RbYbS2 (R-3m): calculated and measured properties

Volume. Calculations give 26.29 Å³/atom with r2SCAN+rVV10. Measurements give 26.11 Å³/atom (293 K, diffraction).